compound; space group; case; functional; calculated smallest direct gap [eV]; expt.
wurtzite GaSb(10-10); -; 14.9 Å thick film; LDA; 0.471; GaSb (P63mc): band gap 0.84 eV (nanostructure, monochromated valence EELS onset)
monoclinic PtP2SnSe6; C2, no. 5; ultrathin sheet, 2 ML; HSE06@PBE; 1.393; -
zinc-blende Si0.5Ge0.5(110); -; hydrogen-terminated film, 7.8 Å thick; optB88-vdW; 1.387; -
wurtzite ZnO; P63mc; -; HSE06@PBE; 2.449; band gap 3.3 eV (adamantine, 300 K)